tetragonal CuGeAs2 (No. 122) / r²SCAN (remark: without LO-TO splitting) / ω_max(Γ): 257 cm^-1
tetragonal ZnAl2Se4 (No. 111), uniaxially strained by +1.5% along [110] / HISS / calculated smallest valence-to-conduction band gap at the same k-point: 3.482 eV / elastic strain energy: 1.559 meV per atom / σ (uniaxial, tension positive): 1.391 GPa [experiment: unstrained ZnAl2Se4 (I-4): band gap 3.52 eV (13 K, optical energy gap)]
monoclinic Ba2Sc2O5 (No. 12) / r²SCAN / crystal density: 4.960 g/cc / ⟨d_NN⟩: 2.129 Å / a-axis length: 11.75 Å / b: 4.220 Å / unit cell dimension c: 6.294 Å / β (conventional cell): 107.4 degrees
trigonal VTi2SiC4 (No. 156), ε = -1.5% along [11-20], all other strain components zero / r²SCAN / lowest q = 0 optical phonon frequency ν_opt (minus sign if imaginary): 88.01 cm^-1
orthorhombic Ba3Sr4O7 (No. 71) / DSH / calculated band gap: 5.36 eV
tetragonal Ni2Ag2Zn (No. 139) / WC / density of states N(E) averaged over approximately E_F ± 0.2 eV: 0.398 states/eV per atom
tetragonal OsO4 (No. 121) / PET-OMat-S+D3(BJ) (machine-learned potential) / cell volume per atom: 16.5 Å³ per atom [experiment: OsO4 (C2): volume 16.43 Å³/atom (diffraction)]
CdCo3Al2 (P4/mmm) / HISS / calculated band gap: 0.00 eV
TiRh3 (P63/mmc) / HSE / calculated band gap: 0.00 eV [experiment: TiRh3 (Pm-3m): band gap 0 eV (a metal, no gap)]
monoclinic InAl2P2Sb (No. 8) / PET-OMat-S (machine-learned potential) / bulk modulus B: 58 GPa
Al3As2Sb (P3m1), at 2 GPa / GGA-PBEsol / cell volume per atom: 24.2 Å³ per atom
orthorhombic ZrSi2CGe2 (No. 44), -3% biaxial strain parallel to (100) / AM05 / calculated band gap: 0.00 eV
orthorhombic ordered Sn0.5Ge0.5 (No. 51) / GGA-PBEsol (remark: metallic, and in good metals electrons carry most of the heat; the lattice part leaves out scattering by electrons, so may be too high) / lowest q = 0 optical phonon frequency ν_opt (minus sign if imaginary): 45.44 cm^-1 / average κ_L at room temperature: 16.12 W/mK / average lattice thermal conductivity of the isotopically pure crystal at room temperature: 16.91 W/mK
tetragonal BaPdGeSi2 (No. 107) / PET-OMAD-S (machine-learned potential) / cell volume per atom: 20.0 Å³ per atom
SrPbCdO2Br2 (Cm) / SevenNet-l3i5 (machine-learned potential) / bulk modulus B: 33 GPa
B2 RhAl (No. 221), -3% biaxial strain parallel to (110), zero out-of-plane strain / HSE03 (remark: without LO-TO splitting) / ω_max(Γ): 347 cm^-1